Q: What does GFN1-xTB (tight binding) give for In2Ga3AlP6 (space group Cm) (-3% uniaxial strain along [010])?
A: The atomic volume is 22.9 Å³/atom.

Task: estimate the DFT-r2SCAN result for cobalt blue (CoAl2O4).
Answer: atomic volume 9.5 Å³/atom

Q: What does SCAN give for rhombohedral MgSnN2 (space group No. 160) (at 10 GPa)?
A: The atomic volume is 13.1 Å³/atom.

Q: What does DFT-r2SCAN give for cubic ordered Ca0.75Sr0.25 (space group No. 221)?
A: The atomic volume is 46.5 Å³/atom.

Task: estimate the DFT-r2SCAN result for tetragonal TiWO5 (space group No. 107).
Answer: atomic volume 17.4 Å³/atom

Task: estimate the DFT-PBE result for AuAg (space group Pm-3m).
Answer: atomic volume 18.0 Å³/atom

Q: What does DFT-PBEsol give for rhombohedral ordered Mg0.5Zn0.5GeO3 (space group No. 146) (+1% biaxial strain in the (0001) plane)?
A: The atomic volume is 10.0 Å³/atom.

Q: What does EAM (force field) give for hexagonal Co6PtNi (space group No. 187)?
A: The atomic volume is 11.4 Å³/atom.

Q: What does DFT-PBEsol give for rhombohedral W2Si3C5 (space group No. 160)?
A: The atomic volume is 11.2 Å³/atom.

Experimentally, AgGaTe2 (I-42d) at ambient pressure has a volume of 29.51 Å³/atom (diffraction).
Task: estimate the PET-OMat-S (machine-learned potential) result for AgGaTe2 (space group P-4m2) (at 1 GPa).
Answer: atomic volume 31.1 Å³/atom

Task: estimate the DFT-PBE result for monoclinic Hg5ZnSSe5 (space group No. 6).
Answer: atomic volume 28.8 Å³/atom

When Zn (P63/mmc) is measured, the volume is 15.21 Å³/atom (diffraction).
Task: estimate the vdW-DF2 result for hcp Zn.
Answer: atomic volume 15.7 Å³/atom

Task: estimate the DFT-PBE result for KMn2As2 (space group I4/mmm) (remark: not the ground state).
Answer: atomic volume 20.8 Å³/atom

Task: estimate the PBE+U result for CsFeZrF7 (space group Cmcm).
Answer: atomic volume 16.1 Å³/atom

Task: estimate the MACE-MPA-0 (machine-learned potential) result for monoclinic Ru3IrO8 (space group No. 12) (+1.5% biaxial strain in the (001) plane).
Answer: atomic volume 11.1 Å³/atom

Task: estimate the MACE-MPA-0+D3(BJ) (machine-learned potential) result for rhombohedral ordered HgSe0.5Te0.5 (space group No. 160) (+2% biaxial strain in the (10-10) plane).
Answer: atomic volume 33.1 Å³/atom

Task: estimate the DFT-PBEsol result for orthorhombic MgNbSc2 (space group No. 25) (at 8 GPa).
Answer: atomic volume 19.0 Å³/atom

Experimentally, WO3 (P4/nmm) has a volume of 13.83 Å³/atom (diffraction).
Task: estimate the PET-OMAD-S (machine-learned potential) result for tetragonal WO3 (space group No. 129).
Answer: atomic volume 13.9 Å³/atom

Q: What does PET-OMat-S (machine-learned potential) give for orthorhombic InGaAlSb3 (space group No. 44) (-1% biaxial strain in the (100) plane)?
A: The atomic volume is 31.7 Å³/atom.

Q: What does PET-OMat-S (machine-learned potential) give for orthorhombic CuNiF4 (space group No. 65) (+1.5% uniaxial strain along [100])?
A: The atomic volume is 11.7 Å³/atom.

Task: estimate the DFT-PBE result for tetragonal Ga2AlAs2P (space group No. 119).
Answer: atomic volume 22.7 Å³/atom

Q: What does PET-MAD-S 1.6 (machine-learned potential) give for trigonal CaZnO2 (space group No. 156)?
A: The atomic volume is 14.5 Å³/atom.

Q: What does rev-vdW-DF2 give for rhombohedral GeGa2Te4 (space group No. 160)?
A: The atomic volume is 27.1 Å³/atom.

Q: What does revPBE give for Al2AsSb (space group P-4m2) (+2% biaxial strain in the (001) plane)?
A: The atomic volume is 27.9 Å³/atom.